Simulation summary

Calculations on Se_Mg^{0} (site 2 of 4) in ordered MgSe0.75Te0.25 (space group Cm, #8) (32 atoms per supercell, pure elements as reference) with LDA (remark: doubtful: it includes the strain energy of another functional's geometry) yield an energy of formation of 3.55 eV. With r²SCAN, we obtain for the (010) face of ordered Zr0.5Ti0.5Si2 (space group Amm2, #38) (thickness t = 9.0 Å) an electronic DOS in a window of about ±0.2 eV centered on the Fermi energy of 0.479 states/eV per atom. Calculations on antiperovskite trisodium oxybromide with GGA-PBE yield a hole conductivity effective mass (directional harmonic mean) of 1.425 m0. Calculations on GaB3P4 (space group P-43m, #215) with GGA-PBEsol yield a shear modulus (VRH average) of 112.4 GPa, an E_VRH of 265.7 GPa, a second-order elastic constant C11 of 260.5 GPa, a second-order elastic constant C12 of 78.60 GPa, a second-order elastic constant C44 of 129.5 GPa and a Poisson's ratio (Voigt–Reuss–Hill average) of 0.182. Calculations on a two-dimensional crystal of ordered In0.5Ga0.5S0.5Se0.5 (space group R3m, #160) (2L) with PET-MAD-S 1.6+D3(BJ) (machine-learned potential) yield a cleaving energy of 0.31 J/m2. With GGA-PBE, we obtain for the (11-20) face of ordered LiTa0.5Nb0.5O3 (space group R-3, #148) (thickness t = 5.2 Å) a calculated band gap of 3.38 eV. With LDA, we obtain for a (11-20) film of CoPt (about 8 Å thick ({110} on the underlying cubic axes), with Ni for the outermost Co) an electronic DOS in a window of about ±0.2 eV centered on the Fermi energy of 1.437 states/eV per atom, a spin polarization near the Fermi level of -57.88 % and a largest single-site spin moment (m_max) of 1.867 Bohr magnetons. Calculations on the (001) face of baddeleyite (zirconia) (thickness t = 10.6 Å) with HSE06@PBE yield a calculated band gap of 5.83 eV. Measurements on bulk ZrO2 (P21/c) find a band gap of 5.5 eV.